When hohmannite (Fe$_{2}$O(SO$_{4}$)$_{2}$·8H$_{2}$O) (P$\bar{1}$, No. 2) is calculated with r²SCAN+U+rVV10, the volume per atom is 8.9 Å³ per atom. Experimentally, it has a volume of 9.30 Å³/atom (diffraction).

We ran r²SCAN+U on FeSi$_{3}$O$_{8}$ (P2, No. 3) and found that its volume per atom is 15.5 Å³ per atom.

We ran r²SCAN+U+rVV10 on Zn2MnO4 (Imma) and found that its volume per atom is 10.3 Å³ per atom.

We ran DFT-r2SCAN on VMnIn$_{2}$ (P4/mmm, No. 123) and found that its volume per atom is 18.5 Å³ per atom.